Calculated properties

compound	space group	lab value	functional	result
Ti2SrSb2O	P4/mmm	-	r²SCAN	net moment 0.0 μB per atom
LaRu2Ga2	I4/mmm	-	r²SCAN	net moment 0.0 μB per atom
MoKrI3	P-6m2	-	r2SCAN+rVV10	net moment 0.0 μB per atom
Fe4CoNiO8	R3m	Co0.5Ni0.5Fe2O4 (cubic spinel, Fd-3m): saturation moment per atom 0.3471 μB (nanostructure, 10 K, vibrating sample magnetometry)	r2SCAN+U	largest atomic moment 3.96 μB; magnetisation 0.86 T; lead of parallel spins over the best other order -130 meV per magnetic atom
B5SeS4	R-3m	-	r²SCAN	calculated band gap 2.3 eV
VRe2O9	Cmc21	-	r2SCAN+U+rVV10	largest atomic moment 0.67 μB; magnetisation 0.00 T; lead of parallel spins over the best other order -6 meV per magnetic atom
VO (vanadium monoxide)	Pmmn	-	r2SCAN+U	calculated least direct gap 2.69 eV
Eu9O6N2Cl2	R-3m	-	GGA-PBE	largest atomic moment 6.60 μB; magnetisation 2.02 T; size of the spin polarisation at Fermi level 98 %; lead of parallel spins over the best other order 0.0 meV per magnetic atom
Mg2Tb2Sr	I4/mmm	-	GGA-PBE	density 4.76 g/cm³; states at Fermi level 1.23 per eV per atom
Hg3Se2F2	I2_13	-	HSE06+D3	net moment 0.0 μB per atom
OsO3 (osmium trioxide)	Pmmm	-	r²SCAN	net moment 0.0 μB per atom
Pt5K10Cl24	P4/mmm	-	HSEsol	volume 29 Å³ per atom
CaTiO3 (calcium titanate)	R-3	CaTiO3 (Pnma): volume 11.17 Å³/atom (diffraction)	GGA-PBE	volume 12 Å³ per atom
NiTaO4	P2/c	-	r2SCAN+U	energy of formation -2.2 eV per atom
TaMoCo3Si	P63mc	-	r²SCAN	largest atomic moment 0.26 μB; magnetisation 0.16 T; size of the spin polarisation at Fermi level 6 %; lead of parallel spins over the best other order 1.3 meV per magnetic atom
FeTh2N4	I4/mmm	-	r²SCAN	density 9.64 g/cm³; energy above competing phases 147 meV/atom; cohesive energy 6.24 eV/atom; states at Fermi level 0.45 per eV per atom